First-principles data

formula  space group  system  experiment  method  remark  result
2H-MoTe2  P63/mmc  +2.4% shear strain between [11-20] and [0001]  MoTe2 (P63/mmc): smallest direct gap = 1.06 eV (roughly, as the A exciton's energy, at an unstated temperature, by spectroscopic ellipsometry, on exfoliated multilayer flakes)  rVV10  -  calculated smallest direct gap 0.934 eV
Ga₂AlP₃  No. 156  (0001) biaxial strain, ε = +2%  -  GGA-PBEsol  -  volume 20.8 Å³/atom
ordered GaAs₀.₂₅Sb₀.₇₅  No. 25  -  -  r²SCAN  -  volume 27.2 Å³/atom
B₂Ga₂Al₃P₇  No. 160  constrained to the B₂Ga₂Al₃As₇ lattice  -  GGA-PBEsol  -  lowest optical phonon at the zone centre (negative if imaginary) 52.30 cm⁻¹
InTaF₆  No. 148  -  -  DD-PBE0  -  calculated smallest direct gap 7.196 eV
Zr₄AuAlN₂  No. 187  -  -  MACE-MPA-0 (machine-learned potential)  -  bulk modulus 139 GPa
CdGa2Te4  P-42m  -  CdGa2Te4 (I-4): refractive index = 3 (spectroscopic ellipsometry)  BLYP  doubtful  mean electronic relative permittivity 10.21; long-wavelength refractive index (mean over directions) 3.196
Al₆As₅Sb  No. 156  (0001) biaxial strain, ε = +3%  -  WC  -  calculated smallest direct gap 0.601 eV
WGe₅C₆  No. 21  external pressure of 6 GPa  -  HSEsol  -  calculated band gap 0.00 eV
ScZrZn₂  No. 38  -  -  PET-OMAD-S (machine-learned potential)  -  volume 18.2 Å³/atom
MnHfSb₂  No. 164  -  -  HSE  -  calculated band gap 0.00 eV
BeMg3S4  P-43m  -  -  LDA  -  highest zone-centre vibration of the computed cell 490.9 cm⁻¹; Poisson's ratio (Hill average) 0.338; longitudinal speed of sound in a polycrystal 6.822 km/s; transverse speed of sound in a polycrystal 3.373 km/s; elastic Debye temperature 418.0 K
Cd2BeS2Te  I-4m2  -  -  r2SCAN+rVV10  -  hole mass (harmonic mean over directions) 0.470 m_e
Sr₃CeHg₄  No. 229  -  -  GGA-PBEsol  doubtful  density of states within about 0.4 eV of the Fermi level 1.564 states/eV per atom
Mg₂PbSiSb₄  No. 82  (001) biaxial strain, ε = +1.6%  -  optB88-vdW  -  energy relative to the unstrained cell 2.281 meV/atom; mean in-plane stress, positive in tension 0.667 GPa
Fe₉Ge  No. 12  -  -  HSE  -  calculated band gap 0.00 eV